DFT results

GGA-PBEsol gives GaCo$_{4}$ (I4/m) (opposite spins on successive (001) layers) a volume per atom of 11 Å³/atom.

HSE predicts that In$_{3}$CdCo$_{4}$ (P4/mmm) has a volume per atom of 15 Å³/atom.

Experimentally, SiO2 (P3221) has a volume of 12.55 Å³/atom (diffraction). vdW-DF3-opt1 gives pyrite-type SiO$_{2}$ a volume per atom of 7 Å³/atom.

GGA-PBEsol gives defect chalcopyrite Ga$_{2}$CoS$_{4}$ (parallel spin configuration) a volume per atom of 20 Å³/atom.

Experiment gives BaZnO2 (P3121) a volume of 17.00 Å³/atom (diffraction). r²SCAN gives BaZnO2 (P4/nmm) a volume per atom of 15 Å³/atom.

Experiment gives P2O5 (Pnma) a volume of 11.50 Å³/atom (233 K, diffraction). rev-vdW-DF2 predicts that P$_{2}$O$_{5}$ (P6$_{3}$/mmc) has a volume per atom of 14 Å³/atom.

HSE predicts that Au$_{3}$Ir (Pm$\bar{3}$m) has a volume per atom of 17 Å³/atom.

r²SCAN predicts that AlZnBa$_{2}$ (Imm2) has a volume per atom of 33 Å³/atom.

When AgGaS2 (I-42d) is measured, the volume is 21.30 Å³/atom (diffraction). DFT-LDA gives chalcopyrite AgGaS2 (I-42d) a volume per atom of 21 Å³/atom.

r2SCAN+D3(BJ) gives NbWMoS6 (P3m1) a volume per atom of 18 Å³/atom.

r2SCAN+rVV10 predicts that Mg2MnCl6 (C2/m) (no spin) has a volume per atom of 21 Å³/atom.

Measurements on unstrained CoPt (P4/mmm) find a volume of 13.34 Å³/atom (diffraction). MACE-MPA-0 (machine-learned potential) gives L10 CoPt (P4/mmm) (+1.5% biaxial strain in the (001) plane) a volume per atom of 14 Å³/atom.